With LDA, we obtain for RbFeCl4 (P4/mmm) (remark: doubtful: the gap is so narrow that the bands may be inverted) an electron effective mass m* of 3.15 m₀.
Calculations on rhombohedral MgZn$_5$Te$_6$ (R3) with PBEsol yield a theoretical minimum direct band gap of 1.313 eV.
Calculations on tetragonal ordered Cd$_{0.5}$Hg$_{0.5}$BrI (P-4m2) (-1% uniaxial strain along [110]) with GLLB-SC yield a theoretical bandgap energy of 2.23 eV.
With PBE+D3(BJ), we obtain for monoclinic HfPtSe$_4$ (P2/m) a volume per atom of 22.4 Å^3/atom.
With GFN1-xTB (tight binding), we obtain for monoclinic ordered In$_{0.75}$Ga$_{0.25}$N (Pm) a volume per atom of 16.1 Å^3/atom.
With PBEsol, we obtain for monoclinic Sc$_2$Cd$_3$SnO$_8$ (Cm) a hole conductivity effective mass (directional harmonic mean) of 3.687 m₀.
Calculations on tetragonal iridium dioxide (IrO$_2$) (P4$_2$/mnm) (-1% uniaxial strain along [110]) with PBEsol yield a density of states N(E) averaged over approximately E$_F$ ± 0.2 eV of 0.468 states/eV per atom, an elastic strain energy of 1.618 meV/atom and a uniaxial stress (tension positive) of -4.965 GPa.
With r2SCAN+D4, we obtain for S (P3121) (+2.25% biaxial strain in the (0001) plane) an elastic strain energy of 0.993 meV/atom and a half-trace of the in-plane stress tensor (compression negative) of 0.341 GPa.
Calculations on 2H-niobium diselenide (P6$_3$/mmc) (-1% biaxial strain in the (0001) plane) with PBE+D3(BJ) yield a theoretical bandgap energy of 0.00 eV. As measured, unstrained NbSe2 (P63/mmc) has a band gap of 0 eV (a metal, no gap).
With PBE, we obtain for orthorhombic Lu$_4$Ni$_2$C$_5$ (Pmm2) a total magnetic moment per atom of 0.00 μB per atom.
With PBEsol, we obtain for hexagonal LaH$_2$F (P6/mmm) an elastic tensor component C$_{33}$ of 239.6 GPa and an elastic tensor component C$_{44}$ of 4.00 GPa.
Calculations on monoclinic LiCuO$_2$ (C2/m) (at 10 GPa) with optB88-vdW yield a volume per atom of 8.6 Å^3/atom.
Calculations on hexagonal CdGa$_2$SnO$_6$ (P-6m2) with r2SCAN yield a density of 6.079 g/cm³, a mean nearest-neighbour distance of 2.015 Å, a lattice parameter a of 3.421 Å, a c lattice constant of 12.57 Å and a Ga-site bond length averaged over the 6 nearest neighbours of 2.179 Å.
With LDA, we obtain for CdI2-type hafnium diselenide (-1.5% biaxial strain in the (0001) plane) a volume per atom of 22.8 Å^3/atom.
Calculations on h-BN (P63/mmc) with LDA yield a volume per atom of 8.7 Å^3/atom. Experimentally, BN (P63/mmc) has a volume of 9.04 Å³/atom (diffraction).
With PBE, we obtain for hcp Pt (P63/mmc) (remark: doubtful) a total DOS at the Fermi energy of 1.795 states/eV per atom and an energy relative to fcc of 51.70 meV/atom.
Calculations on Pt4SiSn3 (Pm) with r2SCAN yield a density of states N(E) averaged over approximately E$_F$ ± 0.2 eV of 0.255 states/eV per atom.
With PBE, we obtain for MgTiO3 (C2/c) a lowest optical phonon frequency at Γ (imaginary shown as negative) of 75.57 cm-1.
Calculations on orthorhombic Cs$_2$AuInCl$_6$ (Pmn2$_1$) with MACE-MPA-0 (machine-learned potential) yield a volume per atom of 33.5 Å^3/atom.
Calculations on orthorhombic Si$_2$CO$_6$ (C222) (at 7.5 GPa) with PBEsol yield a theoretical minimum direct band gap of 6.120 eV.
Calculations on PbAl2TiO6 (I-42m) with LAK (remark: doubtful: it includes the strain energy of another functional's geometry) yield a formation energy from the elements of -2.65 eV/atom.
Calculations on tetragonal Li$_4$AgCl$_5$ (I4/mmm) with PBE yield a lattice parameter a of 3.743 Å, a c lattice constant of 26.56 Å, a density of 2.792 g/cm³ and a mean nearest-neighbour distance of 2.537 Å.
With rSCAN, we obtain for orthorhombic ZrTi$_2$VSi$_8$ (Pmm2) a theoretical bandgap energy of 0.00 eV.
With r2SCAN+D3(BJ), we obtain for trigonal ordered GaSe$_{0.75}$S$_{0.25}$ (P3m1) (remark: doubtful) an electron effective mass m* of 0.18 m₀.